DFT results

Compound	Space group	Functional	E_form [eV atom⁻¹]	lab value
tetragonal LiSc4O5	I4/m	r2SCAN+rVV10	-3.24	-
monoclinic ScSbS3	P21/m	HSE06 hybrid DFT	-1.16	-
B1 barium telluride	-	r2SCAN+rVV10	-2.11	formation enthalpy -64.4 kcal/mol, or -1.4 eV/atom (298 K)
BiSb7Te12	C2/m	r2SCAN+rVV10	-0.15	-
spinel tin nitride	-	r2SCAN meta-GGA	0.08	-
orthorhombic LaZn2	Imma	r2SCAN meta-GGA	-0.40	formation enthalpy -101 kJ/mol (give or take 0.061, at 298 K, by solution calorimetry in tin)
Ag3Sb	Pmmn	r2SCAN meta-GGA	0.04	formation enthalpy 0.841 kJ/mol, or 0.00218 eV per atom (extrapolated from 350–500 K, at 298 K, by a solid-state galvanic cell)
cubic Ti3GaC4	Pm-3m	r2SCAN meta-GGA	-0.31	-
TaCoSi	Pnma	r2SCAN meta-GGA	-0.68	-
cubic PdCd2Ga	F-43m	r2SCAN meta-GGA	-0.14	-
cubic Zr3Cu2Zn	Fd-3m	r2SCAN meta-GGA	-0.16	-
SmCrS3	Pnma	r2SCAN+rVV10	-1.77	-
monoclinic mercurous tungstate (Hg2WO4)	C2/c	r2SCAN+U	-1.45	Hg2WO4 (phase not stated): formation enthalpy -958 kJ/mol (298 K)
Y4ZnGa3	Imm2	r2SCAN meta-GGA	-0.66	-
trigonal Ta3Cr8Al	P3m1	r2SCAN meta-GGA	0.07	-
tetragonal ZnBeO2	I-42d	r2SCAN meta-GGA	-2.26	-
Ga2AlP3	I-4m2	r2SCAN meta-GGA	-0.60	-
tetragonal Ni5SbTe2	I4/mmm	r2SCAN+rVV10	-0.19	-
monoclinic ordered SiTe0.5Se0.5	Pm	r2SCAN+rVV10	0.18	-
rhombohedral Cd2Ga2O5	R3m	r2SCAN meta-GGA	-1.55	-
monoclinic chromium tantalate (CrTaO4)	P2/c	r2SCAN+U	-2.88	-
wurtzite-derived Zn3MoN4	-	r2SCANh	-0.36	-
monoclinic Dy2Pd2Ga	C2/c	r2SCAN meta-GGA	-0.93	-
monoclinic Sr3Ga3Al	C2/m	r2SCAN+rVV10	-0.47	-